Simulation summary

tetragonal V₅B₂Si (space group I4/mcm), -2% uniaxial strain parallel to [001] / DFT-r2SCAN / average strain perpendicular to the loading direction 0.412 %
wurtzite mercuric telluride / PET-OMAD-S (machine-learned potential) / average volume per atom 34.6 Å3/atom; vs expt.: HgTe (F-43m): volume 33.85 Å³/atom (diffraction)
monoclinic PtTiSe₄ (space group P2/m) / PBE+D3(BJ) / average volume per atom 20.7 Å3/atom
monoclinic Si₈C₇Ge (space group Pm), -0.5% equibiaxial strain in (001) / PET-OMAD-S (machine-learned potential) / E_strained − E_unstrained 0.748 meV per atom / ⟨σ∥⟩ (tension positive) -2.205 GPa
Pt3NiGeSi3 (space group Pm), -0.8% biaxial strain in the (001) plane / DFT-PBE / density of states within about 0.2 eV of the Fermi energy 0.304 states/eV per atom / E_strained − E_unstrained 1.512 meV per atom / ⟨σ∥⟩ (tension positive) -1.894 GPa
cubic K₂SnCl₆ (potassium hexachlorostannate(IV)) (space group Fm-3m), external pressure of 1 GPa / AM05 / average volume per atom 27.2 Å3/atom; vs expt.: K2SnCl6 (Fm-3m) at ambient pressure: volume 27.64 Å³/atom (diffraction)
monoclinic LiNiSe₂S₂ (space group P2/m), in the unit cell of NiCuSe₂S₂ / DFT-PBEsol / density of states within about 0.2 eV of the Fermi energy 0.514 states/eV per atom
hexagonal TiSiC₂ (space group P6₃mc), -2% equibiaxial strain in (0001) / DFT-PBEsol / mh* (harmonic average over directions) 0.394 m₀ / E_strained − E_unstrained 10.20 meV per atom / ⟨σ∥⟩ (tension positive) -7.232 GPa
tetragonal Ga₂Fe₉Ge (space group I4/mmm) / vdW-DF-cx (remark: doubtful: it includes the strain energy of another functional's geometry) / formation enthalpy -0.12 eV atom⁻¹
rhombohedral AgScSe₂ (space group R3m) / DFT-PBE / average volume per atom 24.3 Å3/atom
AlIn3O6 (space group R3), +0.8% biaxial strain in the (0001) plane / DFT-PBE / lattice parameter a 5.427 Å / c lattice constant 14.15 Å / density 6.450 g/cm^3 / average nearest-neighbor distance 2.026 Å / shortest Al nearest-neighbour distance 1.947 Å / longest center-to-vertex distance in the Al coordination polyhedron 2.014 Å
Na2LiSc3S6 (space group P2/m) / DFT-PBE / lattice parameter a 6.399 Å / length of lattice vector b 3.806 Å / c lattice constant 9.192 Å / density 2.823 g/cm^3 / average nearest-neighbor distance 2.556 Å / ∠(a, c) of the conventional cell 92.51 degrees
AgP₂BiSe₆, freestanding sheet, in-plane strain: +3%, biaxial / HSE06@PBE / ionization potential (IP) 6.35 eV
monoclinic Cr₂Na₅F₁₃ (space group C2/m) / PBE+U / largest atomic spin magnetic moment 2.100 μ_B
orthorhombic NbRuO₄ (space group Cmmm) / DFT-HSE06 / largest atomic spin magnetic moment 0.726 μ_B
cubic STO (space group Pm-3m) / GW (G0W0@PBE) / computed direct band gap 3.576 eV; vs expt.: smallest direct gap 3.85 eV (spectroscopic ellipsometry at room temperature)